optB88-vdW gives the (100) face of La1 Mg2 Pd1 in Cmcm, no. 63 (10.7 Å thick) a vacuum work function of 3.31 eV. HSE06 gives Al2 Ni2 Ru3 Ti3 in Amm2, no. 38 a computed energy gap of 0.00 eV. LDA+U gives a (0001) film of barium metal (Ba) (around 14 angstroms thick, outermost barium swapped out for calcium) a vacuum work function of 2.65 eV. r2SCAN predicts that Cd3 Se1 Te4 Zn2 in Cm, no. 8 has a computed energy gap of 1.14 eV. r²SCAN+rVV10 gives a neutral Si antisite on the Ge site (site 1 of 2) in C1 Ge2 Si9 in Cm, no. 8 (48 atoms per supercell, pure elements as reference) an E_f of -0.15 eV. BEEF-vdW gives substitutional Au on the Pt site in Ca2 Pt1 Si1 in R3m, no. 160 (substitution level 1/7) a near-Fermi-level density of states (DOS, window half-width ≈ 0.4 eV) of 0.668 states/eV per atom. PET-OMat-S (machine-learned potential) gives the (010) face of chromium diarsenide (CrAs2) in Cmc2_1, no. 36 (22.7 Å thick) a specific surface energy of 0.72 J m⁻². r²SCAN+rVV10 gives the (010) face of iron(II) tantalate (FeTa2O6) in C2/m, no. 12 (3.8 Å thick) a maximum local spin moment of 3.410 μB. BEEF-vdW predicts that the (11-20) surface of SrNiH6 in R-3m (9.3 Å film) (remark: doubtful: it includes the strain energy of another functional's geometry) has a specific surface energy of 0.61 J m⁻². GAM gives a (110) film of Ca1 In1 La1 Zn1 (around 8 angstroms thick, outermost calcium swapped out for barium) a vacuum work function of 2.63 eV. r2SCAN predicts that the (010) face of Ag2 Ga1 In1 Sr1 in Imm2, no. 44 (4.5 Å thick) has a specific surface energy of 0.81 J m⁻². r2SCAN predicts that P2 Rh5 Y2 in P4/mmm, no. 123 has a cell parameter a of 4.076 angstrom and a c-axis length of 8.683 angstrom. PBEsol+D3(BJ) predicts that substitutional S on the Se site in Ag1 Cu1 In2 Se4 in I-42m, no. 121 (substitution level 1/16) (remark: doubtful: it includes the strain energy of another functional's geometry) has a substitution energy E_sub of -0.37 eV. PBEsol gives Ga substituting for Pt in Pt2In3 in P-3m1 (1 in 12) (remark: doubtful) a substitution energy E_sub of 1.82 eV. PBEsol gives Hf2ZrIn3 in Cmmm (remark: without LO-TO splitting) an ω_max(Γ) of 197 cm⁻¹. SevenNet-l3i5 (machine-learned potential) gives substitutional Fe on the Cu site in Cr3 Cu2 S8 Sb1 in R-3m, no. 166 (substitution level 1/4) a substitution energy E_sub of 0.43 eV. r2SCAN gives a neutral Hf vacancy in a sheet of HfZrS4 (24-atom cell) a conduction band minimum below the vacuum level of 5.12 eV. HSE06 predicts that the (010) surface of Cs2CaCd2S4 in C2/m (6.3 Å film) (remark: doubtful: the cell's symmetry or starting geometry may have kept it from a lower structure) has a specific surface energy of 0.52 J m⁻². HSE06 gives the (11-20) face of As1 Bi1 Hf4 P2 in P-6m2, no. 187 (5.6 Å thick) a vacuum work function of 4.03 eV. EAM (force field) predicts that FeCo6Ni2 in C2/m has a Hill shear modulus of 62.64 GPa, a Young's modulus (Voigt–Reuss–Hill average) of 167.6 GPa, a maximum phonon frequency at Γ (simulation cell) of 295.9 cm⁻¹, a VRH Poisson's ratio of 0.337, a polycrystalline longitudinal sound velocity of 5.405 km s⁻¹ and a polycrystalline transverse sound velocity of 2.678 km s⁻¹. PBEsol predicts that Hf3 Mn4 Ta1 in P4/mmm, no. 123 has a near-Fermi-level density of states (DOS, window half-width ≈ 0.2 eV) of 1.023 states/eV per atom, a degree of spin polarisation around E_F of -17.12 %, a Hill shear modulus of 81.50 GPa, a Young's modulus (Voigt–Reuss–Hill average) of 212.4 GPa, an elastic stiffness coefficient c11 of 343.3 GPa and an elastic stiffness coefficient c12 of 104.4 GPa. PBEsol gives Ca4 Ge1 Mg4 Si3 in I4mm, no. 107 a volume per atom of 22.9 Å³ per atom. HSE06 gives As1 Ca1 Ni2 Si1 in I4mm, no. 107 a near-Fermi-level density of states (DOS, window half-width ≈ 0.4 eV) of 0.394 states/eV per atom. PBEsol gives CsCl-type MnPd a cell parameter a of 3.050 angstrom. As measured, it has a = 3.15 Å (diffraction). r2SCAN predicts that the neutral Sb self-interstitial in Ca1 Cu6 Sb4 in P3, no. 143 (cell size N_atoms = 33) has a largest displacement magnitude among host-lattice atoms of 2.474 angstrom. PBEsol predicts that substitutional Nb on the Zr site in As2 Pd7 Zr1 in I4/mmm, no. 139 (substitution level 1/5) has a substitution energy E_sub of 1.88 eV. r2SCAN gives a neutral Al vacancy (site 3 of 3) in Al4 In1 Sr2 Zn3 in P-4m2, no. 115 (30 atoms per supercell, pure elements as reference) an E_f of 0.73 eV. PBEsol predicts that a neutral Sr vacancy in Cu1 F4 Sr1 in I4/mcm, no. 140 (cell size N_atoms = 24) has a computed largest gap near E_F of 4.026 eV and a computed HOMO-LUMO gap of 0.000 eV. r2SCAN predicts that YLuCl6 in Fm-3m has an E_f of -2.51 eV per atom. AM05 gives substitutional B on the O site (site 1 of 2) in red lead (Pb3O4) (substitution level 1/16) a total spin magnetic moment of the cell of 0.997 μB and a maximum local spin moment of 0.225 μB. r2SCAN gives Be1 Hg6 Te7 in R3, no. 146 a cell parameter a of 12.02 angstrom and a c-axis length of 11.16 angstrom. r²SCAN+D3(BJ) predicts that Pt1 Se5 Ta1 in Cmcm, no. 63 has an E_f of -0.60 eV per atom.